Simulation summary

We ran r2SCAN+rVV10 on CsAgBr<sub>2</sub> (P4/nmm) and found that its volume per atom is 35 Å³/atom. When CsAgBr2 (Cmcm) is measured, the volume is 33.86 Å³/atom (diffraction).
When LiHfCoSn (F-43m) is calculated with r2SCAN+rVV10, the DOS effective mass of electrons m<sub>de</sub> is 6.76 m_0, the electron effective mass in the lightest direction is 1.96 m_0, the effective electron mass m<sub>n</sub>* in the direction of largest mass is 1.96 m_0, the energy separation to the next conduction band at the CBM is 1.18 eV, the hole density-of-states effective mass is 5.21 m_0 and the hole effective mass in the lightest direction is 1.25 m_0.
We ran HSE on NaMo2P4H (P21/m) and found that its computed smallest direct band-gap energy E<sub>g</sub>,dir is 1.02 eV.
We ran r2SCAN+rVV10 on K<sub>2</sub>Al<sub>2</sub>Sb<sub>2</sub>O<sub>7</sub> (P-3m1) and found that its D<sub>calc</sub> is 3.71 g/cm3, its E<sub>hull</sub> (compound itself excluded from the hull) is -28 meV per atom and its cohesive energy is 5.05 eV atom⁻¹.
When matlockite-type barium fluorochloride (P4/nmm) is calculated with r²SCAN, the electronic contribution to the dielectric constant is 2.81, the minimum optical phonon frequency at q = 0 is 82 cm-1, the highest zone-centre vibrational frequency including the LO shift is 337 cm-1 and the mean infrared-active phonon frequency is 140 cm-1.
We ran r²SCAN on TbAuSi (P6<sub>3</sub>mc) and found that its heat of formation is -0.9 eV atom⁻¹.
When YVGe3 (P63/mmc) is calculated with PBE, from the Fermi surface, the average plasma frequency is 2.57 eV.
When HfTcRuSb (P4/nmm) (element: Sb) is calculated with PBEsol, harmonic, the DFT-PBEsol per-axis ⟨u²⟩^(1/2) of Sb at T = 298 K is 0.057 Å.
We ran AMSET (r2SCAN's bands fitted to HSE06's, with spin-orbit coupling) on AlPN<sub>2</sub> (Cc) (temperature: 300, bands: hse06, carriers: holes, doping: 19) and found that its AMSET hole drift mobility at room temperature is 146 cm²/(V s), its second-best-axis μ<sub>p</sub> at room temperature computed with AMSET is 83 cm²/(V s), its fraction of hole scattering due to polar phonons in the pure crystal at room temperature is 73 %, its Fröhlich scattering rate for holes in the pristine material at room temperature is 13.6 per ps, its μ<sub>h</sub> (p = 10¹⁹ cm⁻³, 300 K, AMSET) is 50 cm²/(V s) and its σ (p = 10¹⁹ cm⁻³, 300 K, AMSET) is 79 S/cm.
When BaTe<sub>2</sub>O<sub>5</sub> (P2/c) is calculated with r²SCAN, the volume per atom is 18 Å³/atom.
We ran r2SCAN, of the electrons alone, at long wavelengths on elpasolite Rb₂NaBiF₆ and found that its refractive index n is 1.500 and its birefringence Δn is 0.000.
When Fe<sub>2</sub>MnGa (P4/mmm) is calculated with r²SCAN, the volume per atom is 13 Å³/atom.